Calculated properties

With PET-MAD-S 1.6 (machine-learned potential), we obtain for V₃Ta₂CN₄ (I4/mmm) a formation energy of -1.02 eV per atom.
With PBEsol, we obtain for L10 iron platinum (P4/mmm) a formation energy of -0.20 eV per atom. In experiments on FePt (P4/mmm), the formation enthalpy is -45.9 kJ/mol (give or take 0.02).
With PBE, we obtain for Ge₂Y₂Te₅ (P3̄m1) (-1.5% (0001) biaxial strain) a computed band gap of 1.01 eV.
Calculations on TaNb₂TiC₄ (P2/m) (+3.6% [010] uniaxial strain) with r2SCAN yield a lattice constant a of 5.397 Å, a lattice constant b of 3.252 Å, a lattice constant c of 5.406 Å, a density of 8.600 g/cm³, a mean distance to the nearest neighbour of 2.200 Å and a shortest distance from Ti to its first shell of neighbours of 2.186 Å.
Calculations on ScYSi₂O₇ (C2) with r2SCAN+D3(BJ)-ATM yield a computed band gap of 5.29 eV.
Calculations on Ge₂GaSb₃Se₈ (C222) with PET-OMat-S (machine-learned potential) yield a volume of 25.6 Å³ per atom.
Calculations on GaBP2 (P-3m1) with LDA yield a density of states within about 0.2 eV of the Fermi level of 0.304 states/eV per atom.
With PBE, we obtain for SnGeSi₆ (P4̄2m) a lattice constant a of 5.643 Å, a lattice constant c of 5.652 Å, a density of 3.320 g/cm³ and a mean distance to the nearest neighbour of 2.422 Å.